rock-salt uranium nitride by r2SCAN+D4 => enthalpy of formation -1.6 eV atom⁻¹; vs measured: formation enthalpy = -1.503 eV/atom (298 K, recommended weighted average, calorimetry)
rock-salt calcium sulfide (Fm-3m, No. 225) by HSE06 => enthalpy of formation -2.3 eV atom⁻¹; vs measured: formation enthalpy = -480 kJ/mol (298 K)
AlVTe2O8 (P2_1/c, No. 14) by HSEsol => enthalpy of formation -1.9 eV atom⁻¹
Tl2SnS3 (thallium tin sulfide) (C2/m, No. 12) by LDA => enthalpy of formation -0.4 eV atom⁻¹
Li2EuGeS4 (I-42m, No. 121) by r2SCAN+D4 => enthalpy of formation -1.4 eV atom⁻¹
Mn7SiO12 (I41/acd) by PBEsol => enthalpy of formation -1.8 eV atom⁻¹; vs measured: formation enthalpy = -4260 kJ/mol (braunite, 298.15 K)
Rb4Ge(P2S6)2 (C2/c, No. 15) by optB88-vdW => enthalpy of formation -0.7 eV atom⁻¹
cesium tetrachloromercurate (Pnma, No. 62) by BLYP => enthalpy of formation -1.5 eV atom⁻¹